1. Be3Zn5S5Se3 [P3m1]: DFT (PBEsol) bulk modulus K 77 GPa
2. V4Cr [R-3m], [11-20]–[0001] shear strain: +1.5%: DFT (LDA) DOS within ~0.2 eV of E_F 1.394 states/eV per atom
3. Rb5LiO6 [Imm2]: MACE-MPA-0 (machine-learned potential) VRH shear modulus G 5.76 GPa, Hill-averaged Young's modulus 15.90 GPa, highest Γ-point phonon frequency of the simulation cell 785.0 cm^-1, ν_H 0.380, polycrystalline P-wave velocity 2.967 km s⁻¹, aggregate shear-wave velocity V_S 1.304 km s⁻¹
4. CaReF6 [R-3]: SevenNet-0+D3(BJ) (machine-learned potential) elastic stiffness coefficient c44 20.38 GPa, ν_H 0.097, polycrystalline P-wave velocity 2.377 km s⁻¹, aggregate shear-wave velocity V_S 1.588 km s⁻¹, Debye temperature from elastic constants 202.8 K
5. CaMgSe2 [Cmcm]: DFT (LDA) enthalpy of formation -1.61 eV/atom
6. InGa2Al3As6 [P3m1]: DFT (PBEsol) mean atomic volume 23.6 A^3/atom
7. Hf2ZrS2TeSe3 [Cm]: r2SCAN+D3(BJ) mean atomic volume 25.8 A^3/atom
8. gray selenium, [0001]–[1-100] shear strain: +3.38%: HSE06+D3(BJ) computed smallest direct gap 1.608 eV, energy difference ΔE with respect to the unstrained lattice 2.950 meV per atom, shearing stress (τ) 1.143 GPa; vs expt.: unstrained Se (P3221): smallest direct gap = 1.95 eV (at an unstated temperature)
9. HfSeH2 [R-3m], -2% biaxial strain in the (0001) plane: rVV10 energy difference ΔE with respect to the unstrained lattice 7.964 meV per atom, average in-plane normal stress (+ tensile, − compressive) -5.038 GPa
10. AuBiOSe [Cmme]: DFT (r2SCAN) (remark: without LO-TO splitting) highest phonon wavenumber at q = 0 (without LO–TO splitting) 401 cm^-1
11. Cd2Ge2AsP3 [C2]: DFT (PBEsol) lowest optical-branch frequency at the BZ center (negative for an imaginary mode) 53.86 cm^-1
12. K4InI5 [I4/m]: DFT (r2SCAN) directionally averaged hole effective mass (harmonic mean) 0.731 m_e, highest Γ-point phonon frequency of the simulation cell 110.2 cm^-1
13. tetragonal perovskite SRO [I4/mcm], (110)-plane biaxial strain: +1%, cell clamped out of plane: hybrid DFT (HSE06) computed electronic band gap 0.00 eV; vs expt.: unstrained SrRuO3 (Pnma): band gap = 0 eV (a metal, no gap)
14. Ta2NiAl3 [R-3m]: hybrid DFT (HSE06) bulk modulus K 182 GPa
15. SrScIr4 [F-43m], on the lattice of SrYIr4: DFT (PBEsol) lowest optical-branch frequency at the BZ center (negative for an imaginary mode) 51.86 cm^-1
16. TaNbV2N4 [Pmm2]: DFT (r2SCAN) mean atomic volume 9.7 A^3/atom
17. ScTiZr6Cu4 [I4mm], +2.4% biaxial strain in the (001) plane: DFT (PBEsol) DOS within ~0.4 eV of E_F 0.795 states/eV per atom, energy difference ΔE with respect to the unstrained lattice 8.483 meV per atom, average in-plane normal stress (+ tensile, − compressive) 3.065 GPa
18. HgPbS2 [P-4m2]: DFT (PBEsol) (remark: doubtful) average high-frequency dielectric constant 8.519, zero-frequency electronic refractive index (directional average) 2.919
19. Pt3In [P63/mmc]: DFT (PBEsol) intrinsic resistivity at 300 K 31.4 μΩ cm
20. Mg2YNbO6 [R3]: DFT (PBEsol) mean atomic volume 11.5 A^3/atom
21. Nb2Ti3Ir [R-3m], at the lattice parameters of Zr2Ti3Ir: hybrid DFT (HSE06) lowest optical-branch frequency at the BZ center (negative for an imaginary mode) 77.17 cm^-1
22. Pd3AgCu2 [P-3m1]: DFT (PBEsol) elastic stiffness coefficient c33 288.3 GPa, elastic stiffness coefficient c44 51.82 GPa, free-carrier plasma energy averaged over all directions 6.443 eV, ab-plane unscreened plasma frequency 6.805 eV, intraband plasma frequency ω_p (E ∥ c) 5.650 eV, directionally averaged resistivity–mean free path product 8.441 10⁻¹⁶ Ω m²
23. Sc3NiCu2 [Cmmm], -3% biaxial strain in the (001) plane: PET-OMat-S (machine-learned potential) energy difference ΔE with respect to the unstrained lattice 9.991 meV per atom, average in-plane normal stress (+ tensile, − compressive) -3.199 GPa
24. rock-salt zirconium carbide [Fm-3m], [111] axis strained uniaxially by -1%: rev-vdW-DF2 (remark: without LO-TO splitting) highest phonon wavenumber at q = 0 (without LO–TO splitting) 435 cm^-1; vs expt.: unstrained ZrC (Fm-3m): zone-centre TO phonon = 13 THz (zone-centre optical mode, TO and LO not distinguished)
25. AgLa2C3O9F [P-6m2]: DFT (r2SCAN) ρ 4.890 g/cc, average nearest-neighbor distance ⟨d_NN⟩ 1.572 Å, a 5.119 Å, unit-cell edge length c 8.748 Å, average Ag-site bond length (6 nearest neighbors) 2.463 Å
26. YCuOS [R-3m]: hybrid DFT (HSE06) computed electronic band gap 2.88 eV
27. Sn3Pb3C4Ge2 [Cm]: PET-MAD-S 1.6 (machine-learned potential) mean atomic volume 21.0 A^3/atom
28. SrMgCu2 [R3m]: DFT (r2SCAN) ab-plane electron-phonon resistivity at room temperature 11.12 μΩ cm, c-axis electron-phonon resistivity at room temperature 26.98 μΩ cm, electron-phonon coupling strength λ 0.347, electronic mean free path at room temperature 10.99 nm
29. Cs2ZrCl6 (cesium zirconium chloride) [P-3m1], [1-100] axis strained uniaxially by +0.5%: hybrid DFT (HSE06) (remark: without LO-TO splitting) highest phonon wavenumber at q = 0 (without LO–TO splitting) 320 cm^-1
30. Mg4Pd3In [P4/mmm]: DFT (r2SCAN) computed electronic band gap 0.00 eV
31. GdTaO4 (gadolinium tantalate) [P2/c]: DFT (r2SCAN) mean atomic volume 12.6 A^3/atom; vs expt.: volume = 12.61 Å³/atom (diffraction)
32. TiNiPd2 [P4/mmm]: PET-OMat-S (machine-learned potential) mean atomic volume 14.0 A^3/atom